Au2K2GeSe4, (010) slab, about 10 Å thick, orientation given in the ordered crystal's axes, with tellurium in place of the outermost selenium by r²SCAN -> ionisation energy 5.25 eV
monoclinic GeSi2N4 (Pm, no. 6), In incorporated on the Si sublattice (In_{Si}) (site 4 of 4), site fraction 1/8 by PET-OMat-S (machine-learned potential) -> substitutional energy 4.96 eV
cubic NbAu3Se4 (P-43m, no. 215) by PBE -> compression modulus 31 GPa
rock-salt scandium monosulphide(110) surface, t_film = 10.9 Å by r²SCAN -> calculated energy band gap 0.00 eV [experimental value: bulk ScS (Fm-3m): band gap 0 eV (metallic, no gap)]
orthorhombic W3MoS8 (Imm2, no. 44), neutral S vacancy defect (v_{S}) (site 1 of 4), 24-atom supercell by PBE+D3(BJ) -> calculated max. energy gap near EF 0.435 eV, calculated E_gap (HOMO-LUMO) 0.435 eV [experimental value: Mo0.25W0.75S2 (alloy, P63/mmc): optical gap 1.9 eV (1 layer, reflectance contrast at room temperature)]
carobbiite (potassium fluoride), (001) face, t_film = 5.3 Å by HSE06@PBE -> ionisation energy 7.77 eV [experimental value: KF (Fm-3m): ionisation energy 10.44 eV (photoelectric threshold)]
B19 MoIr (Pmma) by PET-OMAD-S (machine-learned potential) -> enthalpy of formation -0.33 eV/atom
orthorhombic SnPbCs2Br3Cl3 (Cmmm, no. 65) by PBEsol -> mean Cl–neighbor distance (2 nearest neighbors) 2.799 Å
cubic strontium dichloride, Se incorporated on the Cl sublattice (Se_{Cl}), x_Se = 6.25% by PBE -> calculated max. energy gap near EF 4.076 eV, calculated E_gap (HOMO-LUMO) 0.000 eV [experimental value: undoped SrCl2 (Fm-3m): band gap 7.5 eV]
monoclinic AlGa5P6(010) surface (Cm, no. 8), t_film = 11.5 Å by PBE (remark: doubtful: it includes the strain energy of another functional's geometry) -> E_surf 0.74 J m⁻²
monoclinic GaIn5Se4S2 (Cm, no. 8), isolated sheet, thickness 1 layer by PBEsol+D3(BJ) -> ionisation energy 6.00 eV
AlN (P-6m2), sheet, 2 layers by HSE06@PBE -> calculated smallest direct gap 4.464 eV [experimental value: AlN (F-43m): smallest direct gap 5.93 eV (film, spectroscopic ellipsometry)]
tetragonal Rb2SiBrI5 (I4mm, no. 107) by HSE06@PBE -> calculated energy band gap 0.99 eV
tetragonal Al4CuAu (I422, no. 97) by EAM (force field) (remark: without LO-TO splitting) -> maximum zone-center phonon frequency (no LO-TO splitting) 260 cm^-1
tetragonal Ti2ZrHfPb4O12 (I4mm, no. 107) by MACE-MPA-0+D3(BJ) (machine-learned potential) -> atomic volume 13.6 A^3/atom
In2Ga3As4Sb (R3m), (11-20) surface, 6.3 Å film by PBEsol -> ionisation energy 4.91 eV